Formula  Symmetry  Case  Method  Remark  Result  measured
icosahedral boron arsenide (B₆As)  -  temperature: 300  Boltzmann equation in the hybrid HSE06  -  mean lattice thermal conductivity at 300 K by the Boltzmann equation in HSE06 152.85 W/(m K); lattice thermal conductivity in its worst direction at 300 K by the Boltzmann equation in HSE06 132.22 W/(m K); ratio of the best direction's lattice thermal conductivity to the worst's at 300 K by the Boltzmann equation in HSE06 1.23; mean width of the phonons, as a share of their frequency, at 300 K by the Boltzmann equation in HSE06 0.17 %; share of the lattice thermal conductivity that is tunnelling between modes at 300 K by the Boltzmann equation in HSE06 0.12 %  thermal conductivity 1.2 W/(cm K), or 120 W/(m K) (single crystal, 298 K)
perovskite gadolinium scandate  -  temperature: 300  Boltzmann equation in the hybrid HSE06  without scattering by spins  mean lattice thermal conductivity at 300 K by the Boltzmann equation in HSE06 3.71 W/(m K); lattice thermal conductivity in its worst direction at 300 K by the Boltzmann equation in HSE06 3.43 W/(m K); ratio of the best direction's lattice thermal conductivity to the worst's at 300 K by the Boltzmann equation in HSE06 1.19  thermal conductivity 3.5 W/(m K) (350 K, 3-omega)
strontium osmium hydride (Sr₂OsH₆)  #225  temperature: 300  Boltzmann equation in the hybrid HSE06  -  mean lattice thermal conductivity at 300 K by the Boltzmann equation in HSE06 12.74 W/(m K); lattice thermal conductivity in its worst direction at 300 K by the Boltzmann equation in HSE06 12.74 W/(m K); ratio of the best direction's lattice thermal conductivity to the worst's at 300 K by the Boltzmann equation in HSE06 1.00; mean width of the phonons, as a share of their frequency, at 300 K by the Boltzmann equation in HSE06 2.58 %; share of the lattice thermal conductivity that is tunnelling between modes at 300 K by the Boltzmann equation in HSE06 1.14 %  -
magnesium cadmium oxide (MgCd₇O₈)  #156  temperature: 300  Boltzmann equation in the hybrid HSE06  -  mean lattice thermal conductivity at 300 K by the Boltzmann equation in HSE06 10.13 W/(m K); lattice thermal conductivity in its worst direction at 300 K by the Boltzmann equation in HSE06 9.34 W/(m K); ratio of the best direction's lattice thermal conductivity to the worst's at 300 K by the Boltzmann equation in HSE06 1.25; mean width of the phonons, as a share of their frequency, at 300 K by the Boltzmann equation in HSE06 1.26 %  -
CdAlBiTe  Pca21  temperature: 300  Boltzmann equation in the hybrid HSE06  -  mean lattice thermal conductivity at 300 K by the Boltzmann equation in HSE06 3.83 W/(m K); lattice thermal conductivity in HSE06 at 300 K in the worst direction 3.51 W/(m K); ratio of the lattice thermal conductivity in HSE06 at 300 K in the best direction to that in the worst 1.23; mean width of the phonons, as a share of their frequency, in HSE06 at 300 K 1.2 %; share of the lattice thermal conductivity that is tunnelling between modes at 300 K by the Boltzmann equation in HSE06 1.50 %  -
strontium palladium oxide (SrPd₃O₆)  #65  temperature: 300  Boltzmann equation in the hybrid HSE06  -  mean lattice thermal conductivity at 300 K by the Boltzmann equation in HSE06 46.25 W/(m K); lattice thermal conductivity in its worst direction at 300 K by the Boltzmann equation in HSE06 42.99 W/(m K); ratio of the best direction's lattice thermal conductivity to the worst's at 300 K by the Boltzmann equation in HSE06 1.22; mean width of the phonons, as a share of their frequency, at 300 K by the Boltzmann equation in HSE06 0.46 %; share of the lattice thermal conductivity that is tunnelling between modes at 300 K by the Boltzmann equation in HSE06 0.46 %  -
SnSb2Te4  R-3m  temperature: 300  Boltzmann equation in the hybrid HSE06+D3  k-mesh untested  mean lattice thermal conductivity at 300 K by the Boltzmann equation in HSE06 1.83 W/(m K); lattice thermal conductivity in its worst direction at 300 K by the Boltzmann equation in HSE06 1.409 W/(m K); ratio of the best direction's lattice thermal conductivity to the worst's at 300 K by the Boltzmann equation in HSE06 1.44  thermal conductivity 0.56 W/(m K) (320 K, less the electrons' part)
Cr5(PO4)4  P-1  temperature: 300  Boltzmann equation in the hybrid HSE06  without scattering by spins  mean lattice thermal conductivity at 300 K by the Boltzmann equation in HSE06 4.09 W/(m K); lattice thermal conductivity in its worst direction at 300 K by the Boltzmann equation in HSE06 3.33 W/(m K); ratio of the best direction's lattice thermal conductivity to the worst's at 300 K by the Boltzmann equation in HSE06 1.41  -
indium hafnium oxide (In₂HfO₅)  #62  temperature: 300  Boltzmann equation in the hybrid HSE06  -  mean lattice thermal conductivity at 300 K by the Boltzmann equation in HSE06 2.54 W/(m K); lattice thermal conductivity in its worst direction at 300 K by the Boltzmann equation in HSE06 2.04 W/(m K); ratio of the best direction's lattice thermal conductivity to the worst's at 300 K by the Boltzmann equation in HSE06 1.42; mean width of the phonons, as a share of their frequency, at 300 K by the Boltzmann equation in HSE06 6.06 %; share of the lattice thermal conductivity that is tunnelling between modes at 300 K by the Boltzmann equation in HSE06 27.95 %  -
chalcopyrite copper gallium sulfide  -  temperature: 300  Boltzmann equation in the hybrid HSE06  -  mean lattice thermal conductivity at 300 K by the Boltzmann equation in HSE06 9.39 W/(m K); lattice thermal conductivity in its worst direction at 300 K by the Boltzmann equation in HSE06 8.99 W/(m K); ratio of the best direction's lattice thermal conductivity to the worst's at 300 K by the Boltzmann equation in HSE06 1.13; mean width of the phonons, as a share of their frequency, at 300 K by the Boltzmann equation in HSE06 3.26 %  thermal conductivity 9.3 W/(m K) (295 K)
Hg4Te3S  P-43m  temperature: 300  Boltzmann equation in the hybrid HSE06  without scattering by electrons  mean lattice thermal conductivity at 300 K by the Boltzmann equation in HSE06 0.39 W/(m K); lattice thermal conductivity in its worst direction at 300 K by the Boltzmann equation in HSE06 0.387 W/(m K); ratio of the best direction's lattice thermal conductivity to the worst's at 300 K by the Boltzmann equation in HSE06 1.00  -
lanthanum manganese titanium oxide (La₂MnTiO₆)  #14  temperature: 300  Boltzmann equation in the hybrid HSE06  without scattering by spins  mean lattice thermal conductivity at 300 K by the Boltzmann equation in HSE06 3.35 W/(m K); lattice thermal conductivity in its worst direction at 300 K by the Boltzmann equation in HSE06 2.75 W/(m K); ratio of the best direction's lattice thermal conductivity to the worst's at 300 K by the Boltzmann equation in HSE06 1.35  -
LuMoO4  C2/c  temperature: 300  Boltzmann equation in the hybrid HSE06  without scattering by spins  mean lattice thermal conductivity at 300 K by the Boltzmann equation in HSE06 5.25 W/(m K); lattice thermal conductivity in its worst direction at 300 K by the Boltzmann equation in HSE06 4.42 W/(m K); ratio of the best direction's lattice thermal conductivity to the worst's at 300 K by the Boltzmann equation in HSE06 1.31  -
strontium yttrium sulfide (SrY₂S₄)  #62  temperature: 300  Boltzmann equation in the hybrid HSE06  -  mean lattice thermal conductivity at 300 K by the Boltzmann equation in HSE06 2.26 W/(m K); lattice thermal conductivity in its worst direction at 300 K by the Boltzmann equation in HSE06 1.34 W/(m K); ratio of the best direction's lattice thermal conductivity to the worst's at 300 K by the Boltzmann equation in HSE06 2.66; mean width of the phonons, as a share of their frequency, at 300 K by the Boltzmann equation in HSE06 2.07 %; share of the lattice thermal conductivity that is tunnelling between modes at 300 K by the Boltzmann equation in HSE06 11.38 %  -
stannite silver zinc tin sulfide  -  temperature: 300  Boltzmann equation in the hybrid HSE06  -  mean lattice thermal conductivity at 300 K by the Boltzmann equation in HSE06 2.10 W/(m K); lattice thermal conductivity in its worst direction at 300 K by the Boltzmann equation in HSE06 1.69 W/(m K); ratio of the best direction's lattice thermal conductivity to the worst's at 300 K by the Boltzmann equation in HSE06 1.36; mean width of the phonons, as a share of their frequency, at 300 K by the Boltzmann equation in HSE06 3.27 %; share of the lattice thermal conductivity that is tunnelling between modes at 300 K by the Boltzmann equation in HSE06 5.82 %  -
PbAl2O4  Ama2  temperature: 300  Boltzmann equation in the hybrid HSE06  -  mean lattice thermal conductivity at 300 K by the Boltzmann equation in HSE06 2.25 W/(m K); lattice thermal conductivity in its worst direction at 300 K by the Boltzmann equation in HSE06 1.90 W/(m K); ratio of the best direction's lattice thermal conductivity to the worst's at 300 K by the Boltzmann equation in HSE06 1.46; mean width of the phonons, as a share of their frequency, at 300 K by the Boltzmann equation in HSE06 3.01 %; share of the lattice thermal conductivity that is tunnelling between modes at 300 K by the Boltzmann equation in HSE06 17.02 %  -